First-principles data

crystal & space group & system & theory & result & experimental value \\
\hline
KBS2 & C2/c & - & r2SCAN & volume 22 A^3/atom & KBS2 (R-3c): volume 24.41 Å³/atom (diffraction) \\
Hf$_{2}$PTe$_{2}$ & R$\bar{3}$m, No. 166 & - & HSE06+D3 & volume 23 A^3/atom & - \\
CuP$_{2}$O$_{6}$ & Pbam, No. 55 & - & r2SCAN & volume 14 A^3/atom & CuP2O6 (C2/c): volume 11.86 Å³/atom (diffraction) \\
Mn$_{2}$Sr$_{2}$As$_{2}$O & Pccm, No. 49 & - & r2SCAN & formation energy per atom -1.5 eV atom⁻¹ & - \\
Lu3Zn11 & Immm & - & r2SCAN & crystal density 8.82 g/cm3; energy above the convex hull of competing phases 1 meV per atom; E$_{coh}$ 2.42 eV atom⁻¹; density of states at the Fermi level 0.40 per eV per atom & - \\
CuSe$_{2}$Cl & P2$_{1}$/c, No. 14 & - & HSE06 & computed E$_{g}$^dir 1.64 eV & band gap 1.45 eV \\
PdMnRb$_{2}$Cl$_{6}$ & P4/mmm, No. 123 & transition: Néel & PBE force theorem, Monte Carlo & Néel temperature T_N from force-theorem exchange parameters 429 K & - \\
Ta$_{2}$Zr$_{5}$B$_{13}$ & P$\bar{6}$m2, No. 187 & - & PBE & volume 10 A^3/atom & - \\